tetragonal Nb6NaGe6Sb6 [P4/nmm] by r2SCAN+rVV10 → average volume per atom 19.6 Å3/atom
monoclinic Al2Ag2TeS3 [C2] by HSE06 hybrid DFT → average volume per atom 23.5 Å3/atom
monoclinic Ti10O13 [C2/m] by r2SCAN+U → average volume per atom 10.8 Å3/atom
monoclinic Sc36NaAs32Te8 [C2/m] by r2SCAN+rVV10 → average volume per atom 21.9 Å3/atom
orthorhombic Mg31SiTe24S8 [Cmm2] by HSEsol → average volume per atom 30.1 Å3/atom
α-SrSiO3 by r2SCAN+rVV10 → average volume per atom 14.7 Å3/atom; vs lab value: volume = 14.87 Å³/atom (293 K, diffraction)
orthorhombic Ga2InSb3 [Cmc21] by r2SCANh → average volume per atom 30.5 Å3/atom
Tl3Lu2AlCl18 [P21212] by r2SCAN meta-GGA → average volume per atom 30.8 Å3/atom
trigonal Zr4K2O3N3 [P-3m1] by r2SCAN meta-GGA → average volume per atom 13.7 Å3/atom
monoclinic MnCaSiO5 [C2/c] by r2SCAN meta-GGA → average volume per atom 10.8 Å3/atom
trigonal Cu3As5TeO18 [P321] by r2SCAN meta-GGA → average volume per atom 10.3 Å3/atom
rhombohedral ZnTi3Zr3Sb [R3] by r2SCAN+rVV10 → average volume per atom 19.1 Å3/atom
rhombohedral Zn12Li14N13 [R3] by r2SCAN meta-GGA → average volume per atom 9.5 Å3/atom
alpha-GaGeTe by r2SCAN+D4 → average volume per atom 27.8 Å3/atom
cubic SnTiF6 [P-43m] by r2SCAN meta-GGA → average volume per atom 20.1 Å3/atom
trigonal Sr3Te2S [P-3m1] by r2SCAN+rVV10 → average volume per atom 33.5 Å3/atom
rhombohedral InCdO2 [R-3m] by r2SCAN meta-GGA → average volume per atom 14.1 Å3/atom
orthorhombic Tc2Mo2NbTaTi [Pnma] by r2SCAN meta-GGA → average volume per atom 15.8 Å3/atom
tetragonal CdPt2HfAs2 [I-42d] by r2SCAN meta-GGA → average volume per atom 19.9 Å3/atom
trigonal Zr5Te6 [P-3m1] by r2SCAN+rVV10 → average volume per atom 25.8 Å3/atom
monoclinic Cu3YO6 [C2/m] by r2SCAN+U+rVV10 → average volume per atom 11.3 Å3/atom
Sm2MnRhO6 [P-1] by r2SCAN+U → average volume per atom 11.8 Å3/atom
tetragonal RbK2TaO8 [I-42m] by r2SCAN+rVV10 → average volume per atom 15.3 Å3/atom
monoclinic PbCs2S3 [C2/m] by r2SCAN meta-GGA → average volume per atom 38.2 Å3/atom